First-principles data

Task: estimate the r2SCAN meta-GGA result for SrNi4PtSi3 (Cmcm, no. 63).
Answer: atomic volume 14.8 Å³/atom

Q: What does r2SCAN+U give for ZnMnO3 (R-3)?
A: The atomic volume is 9.8 Å³/atom.

Q: What does DFT (PBE) give for LiAlO2 (P41212)?
A: The atomic volume is 10.7 Å³/atom.
Experimentally, it has a volume of 10.52 Å³/atom (diffraction).

Q: What does r2SCAN meta-GGA give for Gd2Sc2OsCl4 (Cc, no. 9)?
A: The atomic volume is 24.8 Å³/atom.

Task: estimate the r2SCAN+rVV10 result for Mn2PtAl2 (Cmmm, no. 65).
Answer: atomic volume 14.2 Å³/atom

Task: estimate the r2SCAN meta-GGA result for Na2S (Pmm2).
Answer: atomic volume 23.1 Å³/atom
In experiments on Na2S (Fm-3m), the volume is 23.39 Å³/atom (diffraction).

Task: estimate the r2SCAN meta-GGA result for Sr3HfNb2O9 (P-3m1, no. 164) (nonmagnetic calculation).
Answer: atomic volume 13.4 Å³/atom

Q: What does r2SCAN+rVV10 give for Bi3O4Cl (C2/c, no. 15)?
A: The atomic volume is 18.5 Å³/atom.
Experimentally, it has a volume of 18.66 Å³/atom (293 K, diffraction).

Q: What does r2SCAN meta-GGA give for K35F39 (P2/m, no. 10)?
A: The atomic volume is 20.0 Å³/atom.

Q: What does r2SCAN+rVV10 give for MnSnO3 (R3c)?
A: The atomic volume is 11.6 Å³/atom.
In experiments on MnSnO3 (R-3), the volume is 12.02 Å³/atom (diffraction).

Q: What does r2SCAN meta-GGA give for BaSr2SnSe4 (Cm, no. 8)?
A: The atomic volume is 32.5 Å³/atom.

Task: estimate the r2SCAN+rVV10 result for KAsTeO6 (Imma).
Answer: atomic volume 12.8 Å³/atom